First-principles data

In the lab, Ca2MgSi2O7 (P-421m) shows a formation enthalpy of -3877.2 kJ/mol (akermanite, 298 K). We ran rVV10 on akermanite Ca2MgSi2O7 and found that its E_f is -3.1 eV atom⁻¹. Experimentally, FeAl2O4 (Fd-3m) has a = 8.15 Å (hercynite, spinel, 298 K, X-ray diffraction). We ran LAK on FeAl2O4 spinel and found that its length of lattice vector a is 8.179 Å. When YAg (Pm-3m) is measured, the formation enthalpy is -53.6 kJ/mol. We ran B3LYP on YAg (Pm-3m, No. 221) and found that its E_f is -0.4 eV atom⁻¹. Measurements on KSb (P21/c) find a = 7.156, b = 6.917, c = 13.355 Å (diffraction, on the paper's own axes). We ran r2SCAN+rVV10 on KSb (P21/c, No. 14) and found that its length of lattice vector a is 7.149 Å, its lattice constant b is 6.932 Å, its c-axis length is 13.352 Å and its lattice angle β is 115.02 deg. In the lab, Sn4As3 (R-3m) shows a = 4.09, c = 36.06 Å (laitakarite type). We ran PBE0 on Sn4As3 (R-3m, No. 166) and found that its length of lattice vector a is 4.091 Å and its c-axis length is 37.147 Å. Measurements on TlPbI3 (Cmcm) find a volume of 40.81 Å³/atom (diffraction). We ran AM05 on TlPbI3 (Cmcm, No. 63) and found that its volume is 41 Å^3/atom. We ran BEEF-vdW on cubic RbBH4 (F-43m, No. 216) and found that its theoretical electronic band gap is 6.1 eV. When CdCr2Se4 (Fd-3m) is measured, the electronic permittivity is 9 (spinel, 300 K). When spinel CdCr2Se4 (r2SCAN-optimized structure) is calculated with r2SCAN with independent particles and r2SCAN's gap, the ε∞ is 10.0. We ran rVV10 on K2B4O7 (P-1) and found that its length of lattice vector a is 6.513 Å, its lattice constant b is 9.597 Å, its c-axis length is 10.441 Å, its α is 89.48 deg, its lattice angle β is 77.28 deg and its γ is 78.79 deg. When RbPSe6 (Pca21, No. 29) (using the r2SCAN-rVV10 relaxed structure) is calculated with mTASK, the theoretical direct band gap is 2.72 eV. We ran BLYP on δ-Y2S3 and found that its length of lattice vector a is 10.327 Å, its lattice constant b is 4.106 Å, its c-axis length is 18.021 Å and its lattice angle β is 98.58 deg. In experiments on PbS (Fm-3m), a = 5.936 Å (cubic, 299 K). When galena (PbS) (Fm-3m, No. 225) is calculated with PBEsol, the length of lattice vector a is 5.897 Å. In the lab, CuInS2 (I-42d) shows a highest zone-centre phonon of 328 cm⁻¹ (infrared spectroscopy). We ran LDA on chalcopyrite CuInS2 (I-42d, No. 122) (remark: without LO-TO splitting) and found that its top zone-centre optical mode is 331 cm⁻¹. In experiments on LaOs4Sb12 (Im-3), the Debye temperature is 270 K (single crystal, calorimetric, relaxation calorimetry). When filled skutterudite LaOs4Sb12 is calculated with HSEsol, the TD is 304 K. Measurements on Y5Si3 (P63/mcm) find a = 8.403, c = 6.303 Å. When Mn5Si3-type Y5Si3 is calculated with BLYP, the length of lattice vector a is 8.525 Å and the c-axis length is 6.513 Å. As measured, MnB2 (P6/mmm) has an ordered moment of 2.6 μB (powder, for Mn, neutron diffraction). We ran PBEsol on AlB2-type MnB2 (P6/mmm) and found that its μ_spin(Mn) is 2.06 μ_B. When Zr3N4 (I-43d) is measured, the volume is 10.94 Å³/atom (diffraction). When c-Zr3N4 (I-43d) is calculated with PBE+D3, the volume is 11 Å^3/atom. Measurements on MgTiO3 (R-3) find a highest zone-centre phonon of 714 cm⁻¹ (powder, 293 K, Raman spectroscopy). We ran PET-OMAD, harmonic, on a structure that the potential relaxed and DFT didn't on geikielite (MgTiO3) (R-3, No. 148) (remark: without LO-TO splitting) and found that its top zone-centre optical mode is 695 cm⁻¹. Experiment gives VCl3 (R-3) a formation enthalpy of -580.8 kJ/mol (298 K, standard value quoted from the CRC Handbook). We ran RPBE on VCl3 (R-3) (remark: it relaxed far from the starting structure) and found that its E_f is -1.2 eV atom⁻¹. We ran r2SCAN on La3Si2 (P4/mbm, No. 127) and found that its volume is 28 Å^3/atom. Measurements on Nb (Im-3m) find a = 3.299 Å (bcc). We ran PBE0 on body-centered cubic Nb and found that its length of lattice vector a is 3.301 Å. We ran r2SCAN-L on cementite-type Pd3Si and found that its volume is 15 Å^3/atom. In the lab, Pb2VO2(SeO3)2Cl (P21) shows a volume of 15.75 Å³/atom (293 K, diffraction). When Pb2VO2(SeO3)2Cl (P21) is calculated with SCAN, the volume is 16 Å^3/atom. We ran HSE06+D3 on LaVI5O16 (P21/c) and found that its theoretical electronic band gap is 3.6 eV. We ran MS2 on berthierite (FeSb2S4) and found that its magnetic moment is 0.0 μB/atom. When Na2SO3 (P-3) is measured, a = 5.451, c = 6.152 Å (hexagonal). When Na2SO3 (P-3, No. 147) is calculated with r2SCAN, the length of lattice vector a is 5.450 Å and the c-axis length is 6.051 Å. We ran r2SCAN+D4 on BeAl6O10 (P21/c, No. 14) and found that its theoretical direct band gap is 6.46 eV. When D023 HfAl3 is calculated with PBE+D3, the volume is 17 Å^3/atom. As measured, ZrSiO4 (I41/amd) has a bulk modulus of 227.9 GPa (zircon, single crystal, 298 K, adiabatic, nonmetamict). When zircon (ZrSiO4) is calculated with optB86b-vdW, the bulk modulus K is 217 GPa. When cubic double perovskite Ba2YbTaO6 is calculated with RPBE, the E_f is -2.8 eV atom⁻¹. In the lab, FeSe2 (Pnnm) shows a band gap of 0.9 eV. When marcasite-type FeSe2 (Pnnm) is calculated with revPBE+D3, the theoretical electronic band gap is 0.4 eV. As measured, LaInO3 (Pnma) has a volume of 13.97 Å³/atom (295 K, diffraction). We ran B3LYP on perovskite LaInO3 and found that its volume is 14 Å^3/atom.